Computed values

RhCoIO$_{6}$ (P$\bar{3}$1c)
functional: r2SCAN
calculated band gap: 1.12 eV

NdCeS$_{3}$ (Pnma)
functional: r2SCAN
remark: 4f levels left out
calculated band gap: 0.14 eV

RhSc$_{3}$Si$_{3}$ (C2/m)
functional: HSE06
calculated band gap: 0.00 eV

K5PPo (P4/mmm)
functional: r²SCAN+rVV10
calculated band gap: 0.59 eV

V2IrGe (P21/m)
functional: r2SCAN
calculated band gap: 0.00 eV

FePTe (P21/c)
functional: HSE06
calculated band gap: 1.74 eV

PdMnRb$_{2}$Br$_{6}$ (Fm$\bar{3}$m)
functional: HSE06
calculated band gap: 1.02 eV

KTeS3 (P-1)
functional: r²SCAN+rVV10
calculated band gap: 1.46 eV

RhPd$_{2}$Sb (P4/mmm)
functional: HSE06
calculated band gap: 0.00 eV

mercuric oxide (P3$_{2}$21)
functional: HSE06
calculated band gap: 2.42 eV
experiment: HgO (Pnma): band gap 1.9 eV (powder)

In$_{2}$Cu$_{2}$PdCoZr$_{2}$ (P$\bar{4}$m2)
functional: r2SCAN
calculated band gap: 0.00 eV

half-Heusler PbNiHf
functional: HSE06
calculated band gap: 0.29 eV

SnCuLaSe$_{2}$S (Cmcm)
functional: r2SCAN
calculated band gap: 1.35 eV

Rh$_{2}$Mg$_{2}$Sc (Cmmm)
functional: r2SCAN
calculated band gap: 0.00 eV

Ga$_{2}$CuSr$_{8}$ (C2/m)
functional: r2SCAN
calculated band gap: 0.00 eV

InCuFrF$_{6}$ (Imma)
functional: HSE06
calculated band gap: 4.45 eV